DFT-PBEsol predicts that matlockite-type BaFBr (P4/nmm) has a theoretical max. energy gap near EF of 4.696 eV and a theoretical ε(lowest unoccupied) − ε(highest occupied) of 4.696 eV. In the lab, it shows a band gap of 8.3 eV (excitation spectrum threshold).
DFT (LDA) predicts that a Sc substitutional on W in tetragonal calcium wolframate (substituted fraction x = 1/8) has a theoretical max. energy gap near EF of 3.493 eV and a theoretical ε(lowest unoccupied) − ε(highest occupied) of 0.205 eV.
DD-RSH-CAM gives a neutral K vacancy in K2SrZn2S4 (C2/m) (27-atom cell) (remark: doubtful: the run may have ended in a false, metastable or unconverged electronic or spin state) a theoretical max. energy gap near EF of 3.776 eV, a cell spin magnetic moment of 0.000 μB and a largest local spin magnetic moment μ_spin of 0.000 μB.
sX-LDA predicts that a neutral Cu-on-Se antisite defect in SrScCuSeTe2 (Cmcm) (supercell size: 36 atoms) has a theoretical max. energy gap near EF of 0.924 eV, a cell spin magnetic moment of 1 μB and a largest local spin magnetic moment μ_spin of 0.117 μB.
DFT-HSE06 predicts that a neutral P vacancy (site 5 of 6) in GaAl4B3P8 (Cm) (32-atom cell) (remark: doubtful: the run may have ended in a false, metastable or unconverged electronic or spin state) has a theoretical max. energy gap near EF of 0.604 eV, a theoretical ε(lowest unoccupied) − ε(highest occupied) of 0.000 eV, a cell spin magnetic moment of 0.000 μB and a largest local spin magnetic moment μ_spin of 0.000 μB.
HISS predicts that an As substitutional on Bi in Ca2ScBiO6 (P2_1/c) (substituted fraction x = 1/4) has a theoretical max. energy gap near EF of 4.390 eV and a theoretical ε(lowest unoccupied) − ε(highest occupied) of 4.390 eV.
r2SCAN+D3(BJ) gives a neutral As monovacancy in Cs2Sr2AsBi (P4mm) (supercell size: 24 atoms) a theoretical max. energy gap near EF of 0.555 eV and a theoretical ε(lowest unoccupied) − ε(highest occupied) of 0.201 eV.
r2SCAN0 gives a Bi substitutional on Nb in ilmenite-type lithium metaniobate (R-3) (substituted fraction x = 1/8) a theoretical max. energy gap near EF of 5.327 eV and a theoretical ε(lowest unoccupied) − ε(highest occupied) of 5.327 eV. Experiment gives undoped LiNbO3 (trigonal, R3c) a band gap of 4.2 eV (single crystal).
DFT-HSE06 predicts that Be2ZnTe3 (Cc) has a theoretical max. energy gap near EF of 2.767 eV and a theoretical ε(lowest unoccupied) − ε(highest occupied) of 2.767 eV.
DFT-HSE06 predicts that Cu2ZnSnSSe3 (P1) (remark: doubtful) has a theoretical max. energy gap near EF of 0.919 eV. When Cu2ZnSn(S0.25Se0.75)4 (alloy, kesterite, I-4) is measured, the optical gap is 1.1 eV (film, solar cell absorber, S/(S+Se) ratio by EDS, external quantum efficiency).
AM05 predicts that CdZn5S3Se3 (R3) has a theoretical max. energy gap near EF of 1.165 eV and a theoretical ε(lowest unoccupied) − ε(highest occupied) of 1.165 eV.
DFT-r2SCAN predicts that a Ga substitutional on Al (next to 4 P) in ordered AlP0.75As0.25 (P-4m2) (substituted fraction x = 1/16) has a theoretical max. energy gap near EF of 1.740 eV and a theoretical ε(lowest unoccupied) − ε(highest occupied) of 1.740 eV.
DFT-HSE06 gives a Ni substitutional on Cu (site 1 of 2) in BeCu2SnTe4 (I-4) (substituted fraction x = 1/8) a theoretical max. energy gap near EF of 0.639 eV, a theoretical ε(lowest unoccupied) − ε(highest occupied) of 0.639 eV, a cell spin magnetic moment of 1 μB and a largest local spin magnetic moment μ_spin of 0.945 μB.
DFT-r2SCAN predicts that Rh substituting for Zn in ilmenite-type ZnGeO3 (R-3) (1 in 8) has a theoretical max. energy gap near EF of 1.344 eV and a theoretical ε(lowest unoccupied) − ε(highest occupied) of 0.000 eV.
r2SCAN+D3(BJ) predicts that a Cl substitutional on S (site 2 of 3) in ordered ReS1.5Te0.5 (P-1) (substituted fraction x = 1/18) has a theoretical max. energy gap near EF of 0.529 eV and a theoretical ε(lowest unoccupied) − ε(highest occupied) of 0.529 eV.
HSE12 predicts that In2HfSiO7 (Cm) has a theoretical max. energy gap near EF of 4.997 eV and a theoretical ε(lowest unoccupied) − ε(highest occupied) of 4.997 eV.